{"compound": "ordered In0.6Al0.4P", "space_group": "I-4m2, No. 119", "method": "MACE-MPA-0+D3(BJ) (machine-learned potential)", "cell volume per atom [Å³ per atom]": 23.4}
{"compound": "YVZr2", "space_group": "P3m1, No. 156", "method": "MACE-MPA-0 (machine-learned potential)", "cell volume per atom [Å³ per atom]": 22.7}
{"compound": "Ba3In2O6", "space_group": "I4/mmm, No. 139", "system": "biaxial ε∥ = -1.6%, (100) plane", "lab value": "unstrained Ba3In2O6 (I4/mmm): volume 17.33 Å³/atom (diffraction)", "method": "CHGNet 0.3.0+D3(BJ) (machine-learned potential)", "cell volume per atom [Å³ per atom]": 17.5}
{"compound": "TaO2F", "space_group": "P42/mmc", "system": "-3% biaxial strain in the (001) plane", "method": "PET-OMat-S (machine-learned potential)", "cell volume per atom [Å³ per atom]": 14.5}
{"compound": "α-Ga4GeO8", "space_group": "C2/m", "system": "+2% biaxial strain in the (010) plane", "lab value": "unstrained Ga4GeO8 (C2/m): volume 10.84 Å³/atom (diffraction)", "method": "PBEsol", "cell volume per atom [Å³ per atom]": 11.3}
{"compound": "TiVN2", "space_group": "Pmm2, No. 25", "system": "biaxial ε∥ = -1%, (010) plane", "method": "PBEsol", "cell volume per atom [Å³ per atom]": 8.9}
{"compound": "2H-tantalum disulphide", "lab value": "volume 19.18 Å³/atom (diffraction)", "method": "LDA", "cell volume per atom [Å³ per atom]": 17.6}
{"compound": "Pb3HfZr2O9", "space_group": "Cmmm, No. 65", "method": "r²SCAN", "cell volume per atom [Å³ per atom]": 14.3}
{"compound": "OsGe", "space_group": "P213", "method": "PET-OMAD-S+D3(BJ) (machine-learned potential)", "cell volume per atom [Å³ per atom]": 14.0}
{"compound": "L12 ScPt3", "lab value": "volume 15.45 Å³/atom (diffraction)", "method": "CHGNet 0.3.0 (machine-learned potential)", "cell volume per atom [Å³ per atom]": 16.3}
{"compound": "PbHfO2S", "space_group": "P4/mmm, No. 123", "method": "PBE", "cell volume per atom [Å³ per atom]": 17.7}
{"compound": "ZrNb5CN5", "space_group": "P3m1", "system": "at 8 GPa", "method": "PBEsol", "cell volume per atom [Å³ per atom]": 10.5}
{"compound": "ScMnP", "space_group": "I4_1md, No. 109", "method": "PBE", "cell volume per atom [Å³ per atom]": 16.1}
{"compound": "HfWN2", "space_group": "P-6", "system": "+1.5% biaxial strain in the (0001) plane", "method": "PET-MAD-S 1.6 (machine-learned potential)", "cell volume per atom [Å³ per atom]": 11.8}
{"compound": "ordered Ta0.5Nb0.5Ru", "space_group": "I4/mmm, No. 139", "system": "at a pressure of 10 GPa", "method": "LAK", "cell volume per atom [Å³ per atom]": 15.9}
{"compound": "NiAl6", "space_group": "I4/mmm, No. 139", "method": "PET-OMat-S (machine-learned potential)", "cell volume per atom [Å³ per atom]": 15.1}
{"compound": "Ti2Ni2AlP", "space_group": "R3m", "method": "LDA", "cell volume per atom [Å³ per atom]": 13.7}
{"compound": "Sn (elemental tin)", "space_group": "Pm-3m, No. 221", "lab value": "Sn (I41/amd): volume 27.06 Å³/atom (298 K, diffraction)", "method": "RPBE", "cell volume per atom [Å³ per atom]": 30.6}
{"compound": "β-plumbic oxide", "lab value": "volume 13.87 Å³/atom (diffraction)", "method": "SevenNet-l3i5 (machine-learned potential)", "cell volume per atom [Å³ per atom]": 14.7}
{"compound": "Ti2CoNiSi2", "space_group": "Amm2", "system": "+3% biaxial strain in the (010) plane", "method": "PBEsol", "cell volume per atom [Å³ per atom]": 13.1}
{"compound": "LaZnPO", "space_group": "P4/nmm, No. 129", "system": "biaxial ε∥ = -1%, (100) plane", "method": "r²SCAN", "cell volume per atom [Å³ per atom]": 17.8}
{"compound": "BaSnTi2O6", "space_group": "Amm2, No. 38", "method": "PBE", "cell volume per atom [Å³ per atom]": 13.5}
{"compound": "α-anhydrous magnesium chloride", "system": "biaxial ε∥ = +2%, (0001) plane", "lab value": "unstrained MgCl2 (R-3m): volume 21.88 Å³/atom (diffraction)", "method": "PET-OMat-S+D3(BJ) (machine-learned potential)", "cell volume per atom [Å³ per atom]": 22.6}
{"compound": "In5GaSb6", "space_group": "C2/m, No. 12", "system": "at a pressure of 1 GPa", "method": "r²SCAN", "cell volume per atom [Å³ per atom]": 27.0}